First-principles data

YHf2N3 (P-3m1), under uniaxial strain of -2% in the [0001] direction / PBEsol / N(E) within ~0.2 eV of EF 0.248 states/eV per atom / strain energy per atom 5.739 meV atom⁻¹ / uniaxial normal stress (compression negative) -7.543 GPa
CuHg2BS4 (I-4) / PBEsol / formation energy per atom -0.3 eV atom⁻¹
W2MoPt (P4/mmm) / PBEsol / bulk modulus 310 GPa
HfPdCuIn (F-43m) / r²SCAN-L / N(E) within ~0.2 eV of EF 0.391 states/eV per atom / mean Fermi velocity ⟨vF⟩ 5.213 10⁵ m/s
Sn2GeSi (P3m1) / PET-MAD-S 1.6 (machine-learned potential) / bulk modulus 53 GPa
Cu4TaNb3O12 (C2) / MACE-MPA-0 (machine-learned potential) / cell volume per atom 15 Å³ per atom
Zr2WIn (P4/mmm) / HISS / N(E) within ~0.2 eV of EF 0.380 states/eV per atom / mean Fermi velocity ⟨vF⟩ 5.495 10⁵ m/s / G_Hill 50.52 GPa / aggregate Young's modulus Y (VRH) 135.1 GPa / c11 232.4 GPa / c12 105.4 GPa
MoPt2-type VPt2, under biaxial strain of -2.25% in the (010) plane / HSE06 / cell volume per atom 14 Å³ per atom [measured: unstrained VPt2 (Immm): volume 14.39 Å³/atom (diffraction)]